{"compound": "karrooite (MgTi2O5)", "space_group": "Cmcm", "method": "the RPA on the volume (on r2SCAN's orbitals)", "V_0 (RPA) [Å³/atom]": 11.37, "measured": "volume 11.37 Å³/atom (diffraction)"}